DFT results

According to r2SCAN+U+rVV10, W2Co2Cs3Cl13 (space group Cm, monoclinic) has a maximum local magnetic moment of 2.63 μ_B and a magnetization of 0.00 T. According to r2SCAN+U, CrBeHgF4 (space group P4/n, tetragonal) has a maximum local magnetic moment of 2.94 μ_B, a magnetization of 0.00 T and an energetic preference for ferromagnetism over the lowest-lying alternative ordering of -85 meV per magnetic atom. At the r2SCAN meta-GGA level, Be5Ni4Ti3 (space group C2/m, monoclinic) shows a maximum local magnetic moment of 0.56 μ_B, a magnetization of 0.14 T, a Fermi-level spin polarization magnitude of 23 % and an energetic preference for ferromagnetism over the lowest-lying alternative ordering of 5 meV per magnetic atom. At the r2SCAN meta-GGA level, Eu2CaH6 (space group P-6, hexagonal) shows a net magnetization of 1.6 Bohr magnetons per atom. At the a Pourbaix diagram (r2SCAN+rVV10, with tabulated energies of ions and oxides) level, Bi2Te3 (space group C2/m, monoclinic) shows a peak proportion of atoms other than oxygen and hydrogen passing into solution or the gas phase in the −0.7 to 0.7 V window at pH 7 of 60 %, a PBR based on oxygen-containing solid products at the largest decomposition driving force (pH 7, −0.7 to 0.7 V) of 0.7 and a max. ΔG_pbx (pH 7, −0.7 to 0.7 V) of 0.95 eV/atom. According to r2SCAN meta-GGA, Mg2BaN2 (space group P-3m1, trigonal) (no spin) has an E_form of -0.7 eV/atom. According to r2SCAN+rVV10, PtTeCl (space group P2_1/c, monoclinic) has a calculated energy band gap of 0.9 eV. At the r2SCAN meta-GGA level, CrAgP2S6 (space group P2/c, monoclinic) shows a ρ of 3.21 g/cm^3, an energy above the lowest-energy combination of other phases of -28 meV per atom and a cohesive energy (E_coh) of 3.58 eV/atom. According to r2SCAN+D3, (H3O)MgF3·6H2O (space group R3, rhombohedral) has an E_form of -1.4 eV/atom. At the r2SCAN meta-GGA level, AgCdCO3F (space group P-6c2, hexagonal) shows a net magnetization of 0.0 Bohr magnetons per atom. According to DFT (PBE), LaLiTe2 (space group P3m1, trigonal) has a calculated energy band gap of 1.7 eV. According to PBE+U, Co2La3SrO8 (space group Cm, monoclinic) has a ρ of 6.57 g/cm^3.